Computed values

At the MGGAC level, Sc2AlN3 (Pmmm) shows a mean electron effective mass of 0.30 m_e.

At the PBEsol level, TiTa2V3N6 (#156) shows a volume of 9.4 Å³/atom.

At the HSE06 level, LaNiO3 (#74) (strained +2.25% in shear between [010] and [001]) shows a theoretical band gap of 0.00 eV. When unstrained LaNiO3 (phase not stated) is measured, the band gap is 0 eV (metallic, no gap).

According to r2SCAN+D3(BJ), BiSF (#156) has a lattice constant a of 4.007 Å, a lattice constant c of 4.347 Å, a density of 7.142 g/cm³ and a mean distance to the nearest neighbour of 2.529 Å.

According to LDA, Sc7InN8 (P4/mmm) (remark: doubtful: it includes the strain energy of another functional's geometry) has a formation energy of -2.01 eV/atom.

At the PBEsol level, NbMo3 (Fm-3m) shows a formation energy of -0.09 eV/atom.

According to r2SCAN, Ti2CrN (R-3m) has a net magnetic moment of 0.50 μB/atom.

At the MACE-MPA-0 (machine-learned potential) level, CuGaSnTe4 (#82) (with the lattice vectors of CuAlSnTe4) (remark: without LO-TO splitting) shows a highest zone-center phonon frequency of 182 cm-1.

At the MACE-MPA-0 (machine-learned potential) level, Ga3B4P7 (#119) (remark: without LO-TO splitting) shows a highest zone-center phonon frequency of 512 cm-1.

At the HSE06 level, Ba2MgF6 (#164) shows a formation energy of -3.91 eV/atom.

According to HSE06, HfZr3Pt2 (P4mm) has a theoretical band gap of 0.00 eV.

According to r2SCAN, zinc-blende gallium mononitride (#216) ((110) in-plane biaxial strain of -3%) has a volume of 11.0 Å³/atom. As measured, unstrained GaN (P63mc) has a volume of 11.52 Å³/atom (diffraction).